## CaLuMg₆ in P6̄m2
PBEsol results
V/N: 25 Å³/atom

## N₃TiVZr in P3m1, ε_biax = +1.6% in the (0001) plane
r2SCAN results
V/N: 10 Å³/atom

## zircon-type O₄SiU
SevenNet-l3i5 (machine-learned potential) results
V/N: 13 Å³/atom
expt.: volume = 12.77 Å³/atom (diffraction)

## antifluorite ORb₂, pressurized to 2 GPa
r2SCAN results
V/N: 24 Å³/atom
expt.: ORb2 (Fm-3m) at ambient pressure: volume = 25.52 Å³/atom (diffraction)

## HfTe₅ in Cmcm, uniaxial strain ∥ [100]: -4.5%
SCAN+rVV10 results
V/N: 32 Å³/atom
expt.: unstrained HfTe5 (Cmcm): volume = 32.95 Å³/atom (diffraction)

## B₆LuMn₂ in Immm
PBEsol results
V/N: 9 Å³/atom

## Bi₂O₆Te in Cmce
r2SCAN results
V/N: 13 Å³/atom

## BaRh₃Sn₂ in P6/mmm, ε_biax = -2% in the (112̄0) plane
SevenNet-0 (machine-learned potential) results
V/N: 21 Å³/atom

## Al₂Cu₄Y₃ in C2/m
PET-OMat-S (machine-learned potential) results
V/N: 19 Å³/atom

## BrH₄P in P4/nmm
PET-MAD-S 1.6+D3(BJ) (machine-learned potential) results
V/N: 13 Å³/atom

## Hg₂PbS₂Se in Cmc2₁
r2SCAN results
V/N: 30 Å³/atom

## Br₁₀CsP₂Rb₃ in Pmm2, pressurized to 1.5 GPa
PBEsol results
V/N: 32 Å³/atom